[HISS] lanthanum oxide (La2O3) [R-3]: calculated band gap = 5.6 eV [lab value: La2O3 (P-3m1): band gap 5.4 eV (single crystal, optical absorption edge)]